C3H10N10O (P-1): theory against experiment

Volume. Calculations give 8.47 Å³/atom with r²SCAN+rVV10. In the lab it is 9.24 Å³/atom (diffraction).